With HSE06, we obtain for Sc₆MoO₁₂ in R-3, no. 148 a calculated smallest direct gap of 4.071 eV, a shear modulus (Hill average) of 81.28 GPa, a Young's modulus (Hill average) of 211.9 GPa, an elastic constant C11 of 271.9 GPa, an elastic constant C12 of 137.7 GPa and an elastic constant C13 of 119.2 GPa.
Calculations on hexagonal WSi2 in P6222 (-1% uniaxial strain along [0001]) with r²SCAN yield a median energy of the optical transitions of 3.229 eV, an energy relative to the unstrained cell of 1.541 meV/atom and a uniaxial stress, positive in tension of -3.738 GPa.
Calculations on Co₅Al₆ in Immm, no. 71 ([100] axis strained uniaxially by -0.8%) with r²SCAN yield a lattice constant a of 3.970 Å, a lattice constant b of 5.576 Å, a lattice constant c of 11.99 Å, a density of 5.710 g/cm³, a mean distance to the nearest neighbour of 2.421 Å and a shortest distance from Al to its first shell of neighbours of 2.407 Å.
Measurements on FeWO4 (P2/c) find an ordered moment of 4.75 μB (for Fe, at 30 K, by neutron diffraction, on a powder). Calculations on FeWO₄ in P-1, no. 2 with r²SCAN yield a density of states within about 0.4 eV of the Fermi level of 0.407 states/eV per atom, a spin polarisation near the Fermi level of -99.34 % and a largest spin moment on one atom of 3.706 μB.
With TPSS, we obtain for Pb₇SiC₄ in P3m1, no. 156 (under 8 GPa) a density of states within about 0.4 eV of the Fermi level of 0.325 states/eV per atom.
Calculations on ordered Sn₀.₅₆₂₅Si₀.₄₃₇₅ in P3m1, no. 156 with LDA yield a density of states within about 0.4 eV of the Fermi level of 0.165 states/eV per atom.
With r²SCAN, we obtain for Ti₄SnSe₆Te₄ in P3m1, no. 156 (in the unit cell of Hf₄SnSe₆Te₄) a density of states within about 0.4 eV of the Fermi level of 0.521 states/eV per atom.
With HSE06, we obtain for KFeO₃ in Pm-3m, no. 221 (all spins aligned parallel) a calculated band gap of 0.00 eV.